We ran DFT-PBEsol on Ga4Al3P7 [R3m] and found that its E_form is -0.5 eV atom⁻¹.

When HfSi5N8 [I-4] is calculated with PET-OMat-S (machine-learned potential), the E_form is -1.0 eV atom⁻¹.

We ran PBE+U on TlVOF4 [P21/c] and found that its E_form is -2.6 eV atom⁻¹.

We ran DFT-PBEsol on HfNiSi2 [P4/mmm] and found that its E_form is -0.5 eV atom⁻¹.

When chalcopyrite CuInS2 [I-42d] is calculated with DFT-PBEsol, the E_form is -0.5 eV atom⁻¹. In experiments on it, the formation enthalpy is -222 kJ/mol (give or take 0.034, from 902 to 1,110 K, by Knudsen-cell mass spectrometry).

We ran DFT-PBE on Hg3Zn [I4/mmm] (remark: doubtful: it includes the strain energy of another functional's geometry) and found that its E_form is 0.2 eV atom⁻¹.

When Sn2SSe [R-3m] is calculated with DFT (r2SCAN), the E_form is -0.4 eV atom⁻¹.

When GeBiSbS4 [Cm] is calculated with rev-vdW-DF2, the E_form is -0.4 eV atom⁻¹.

We ran DFT-PBEsol on YGaO3 [C2/m] (remark: doubtful: it includes the strain energy of another functional's geometry) and found that its E_form is -2.8 eV atom⁻¹.

We ran DFT-PBEsol on cubic antiperovskite Sr3SnO and found that its E_form is -1.6 eV atom⁻¹.

We ran MACE-MPA-0 (machine-learned potential) on GeIn2S2Te2 [R3m] (remark: doubtful: it includes the strain energy of another functional's geometry) and found that its E_form is -0.1 eV atom⁻¹.

We ran DFT-PBE on VNbO4 [Cmmm] (remark: doubtful: it includes the strain energy of another functional's geometry) and found that its E_form is -2.5 eV atom⁻¹.